Q: What does HSE06 give for KVS2O8 (space group R-3, #148) (remark: doubtful)?
A: The calculated widest DOS gap near the Fermi level E_F is 3.349 eV.

Task: estimate the evGW0@r2SCAN result for strontium metatantalate (space group Pnma, #62).
Answer: calculated widest DOS gap near the Fermi level E_F 5.108 eV and calculated electronic gap between occupied and empty levels 5.108 eV
Experiment gives it a band gap of 4.4 eV (orthorhombic).

Task: estimate the DD-r2SCANH result for TaCoSi (space group F-43m, #216).
Answer: calculated widest DOS gap near the Fermi level E_F 1.733 eV and calculated electronic gap between occupied and empty levels 1.733 eV

Task: estimate the HSE06+D3(BJ) result for the point defect P_Bi (5-fold site) in BiAt (space group C2/m, #12) (1 in every 12 substituted).
Answer: calculated widest DOS gap near the Fermi level E_F 0.787 eV and calculated electronic gap between occupied and empty levels 0.787 eV

Q: What does DSH+SOC give for the point defect Se_S in RuPS (space group P21/c, #14) (1 in every 12 substituted)?
A: The calculated widest DOS gap near the Fermi level E_F is 1.145 eV and the calculated electronic gap between occupied and empty levels is 1.145 eV.

Q: What does r2SCAN give for Al substituting for Ga in CuGaO2 (space group Pna21) (1 in 8)?
A: The calculated widest DOS gap near the Fermi level E_F is 0.359 eV and the calculated electronic gap between occupied and empty levels is 0.359 eV.
In experiments on CuGaO2 (Pna21), the optical gap is 1.47 eV (at an unstated temperature, by diffuse reflectance, on a powder).

Q: What does revPBE0 give for the point defect Ga_Ge in Li2CdGeO4 (space group Pmn21, #31) (1 in every 4 substituted)?
A: The calculated widest DOS gap near the Fermi level E_F is 2.546 eV, the calculated electronic gap between occupied and empty levels is 2.078 eV, the net spin magnetic moment per cell is 1 μ_B and the maximum site-projected spin moment is 0.537 μ_B.

Q: What does HSE06 give for the point defect As_Ge (6-fold site) in titanite-type CaGe2O5 (space group C2/c, #15) (1 in every 8 substituted)?
A: The calculated widest DOS gap near the Fermi level E_F is 3.188 eV and the calculated electronic gap between occupied and empty levels is 0.000 eV.

Task: estimate the DD-PBE0 result for the neutral point defect V_Mg (site 1 of 2) in Mg4CdZnO6 (space group C2/m, #12) (24-site supercell) (remark: doubtful: a hybrid seldom loses a moment, so this one has probably kept a false state from its start).
Answer: calculated widest DOS gap near the Fermi level E_F 3.005 eV, net spin magnetic moment per cell 0.000 μ_B and maximum site-projected spin moment 0.579 μ_B

Task: estimate the HSE06 result for the point defect S_O (site 1 of 4) in CsB2TaO6 (space group Pmn21, #31) (1 in every 24 substituted).
Answer: calculated widest DOS gap near the Fermi level E_F 3.891 eV and calculated electronic gap between occupied and empty levels 3.891 eV

Task: estimate the r2SCAN+D3(BJ) result for the neutral point defect O_i in YZnAsO (space group R-3m, #166) (32-site supercell).
Answer: calculated widest DOS gap near the Fermi level E_F 0.862 eV and calculated electronic gap between occupied and empty levels 0.862 eV
Experimentally, undoped YZnAsO (P4/nmm) has a band gap of 1.9 eV (optical).

Q: What does v2-sregTM give for calcium orthogermanate (space group Fddd, #70)?
A: The calculated widest DOS gap near the Fermi level E_F is 3.722 eV and the calculated electronic gap between occupied and empty levels is 3.722 eV.